* hafnium(IV) oxide (HfO₂) (Pbcn): r2SCAN0 calculated bandgap energy 7.55 eV [expt.: HfO2 (phase not stated): band gap = 5.65 eV (300 K)]
* TaNi4Ga (C2/m), (010) surface, 3.9 Å film: HSE06 hybrid DFT calculated bandgap energy 0.00 eV
* KClF₂ (R3̄m): HSEsol calculated bandgap energy 5.21 eV
* FePd₈ (110) (I4/mmm), 11.6 Å film: r2SCAN meta-GGA calculated bandgap energy 0.00 eV
* BaCuCrAs2 (I-4m2), (100) surface, 4.1 Å film: HISS (remark: doubtful) calculated bandgap energy 0.61 eV
* Ta₂W (001) (Cmcm), 9.2 Å film: DFT (PBEsol) calculated bandgap energy 0.00 eV
* Hf₂TaSe₃Te₃ (Cm), two-dimensional structure, 1 layer: HISS calculated bandgap energy 0.00 eV
* At (Cmce): HSE06+D3 calculated bandgap energy 1.36 eV
* LaPdGe2, (001) film, about 9 Å thick, with Lu for the outermost La: HSE06 hybrid DFT calculated bandgap energy 0.00 eV
* Ti₃Ir (110) (Fm3̄m), 11.0 Å film: HSE06 hybrid DFT calculated bandgap energy 0.00 eV [expt.: bulk Ti3Ir (Pm-3n): band gap = 0 eV (a metal, no gap)]
* V₄SiSe₈ (001) (F4̄3m), 14.9 Å film: PBEsol+DMFT calculated bandgap energy 0.00 eV
* MgPd₂Sb (110) (Fm3̄m), 4.6 Å film: HSE06 hybrid DFT calculated bandgap energy 0.00 eV
* Pt₂Te (0001) (P6₃/mmc), 17.4 Å film: r2SCAN meta-GGA calculated bandgap energy 0.00 eV
* PdSnS₄ (P2/m): DFT-LDA calculated bandgap energy 0.50 eV
* triiron silicide (Fe₃Si) (P6₃/mmc), (0001) slab, 8.1 Å film: PBEsol+DMFT calculated bandgap energy 0.00 eV [expt.: bulk Fe3Si (Fm-3m): band gap = 0 eV (metallic, no gap)]
* SnGe₂ (Cmcm): MS0 calculated bandgap energy 0.00 eV
* Pt₃Ag₇, film with its surfaces parallel to the (110) planes, about 9 Å thick ({111} on the underlying cubic axes), with Au for the outermost Ag: DFT (PBEsol) calculated bandgap energy 0.00 eV
* HfPtPdCu (100) (I4̄m2), 9.9 Å film: r2SCAN+SOC calculated bandgap energy 0.00 eV
* Mg3HgO2S2 (C2): TPSS calculated bandgap energy 1.34 eV
* MnFeAl2 (Fm-3m), (110) surface, 4.1 Å film: HSE06 hybrid DFT calculated bandgap energy 0.00 eV
* BaSc₂S₃ (112̄0) (P3̄m1), 5.7 Å film: HSE06 hybrid DFT calculated bandgap energy 0.00 eV
* Cs₂SrSn₂S₄ (C2/m): r2SCAN meta-GGA calculated bandgap energy 1.17 eV
* TiV₅ (110) (C2/m), 7.3 Å film: HSEsol calculated bandgap energy 0.00 eV
* Sc₄ZrNi₅ (101) (P4/mmm), 12.2 Å film: HSE12s calculated bandgap energy 0.00 eV
* PtAl₄Ga (P4/mmm): r2SCAN+SOC calculated bandgap energy 0.00 eV
* LiTiRhPb (F4̄3m): ωB97X calculated bandgap energy 5.29 eV
* strontium dioxide (SrO₂) (C2/c), (010) slab, 3.8 Å film: r2SCAN+rVV10 calculated bandgap energy 3.17 eV
* LuPb2 (I4/mmm), (100) surface, 7.7 Å film: HSE06 hybrid DFT calculated bandgap energy 0.00 eV
* tetragonal strontium zirconium trioxide: HSE06 hybrid DFT calculated bandgap energy 5.24 eV
* SrZn2F6 (C2/m), (010) surface, 4.0 Å film: HSE06 hybrid DFT calculated bandgap energy 6.82 eV
* InGaAs2 (P-4m2), (100) surface, 10.4 Å film: HSE06 hybrid DFT calculated bandgap energy 1.31 eV [expt.: Ga0.5In0.5As (alloy, F-43m): band gap = 0.72 eV (polycrystal, 300 K, direct, n = 5e16 to 2.5e18 cm-3, photoconductivity)]
* WSeO₆ (P312): HSE06 hybrid DFT calculated bandgap energy 2.80 eV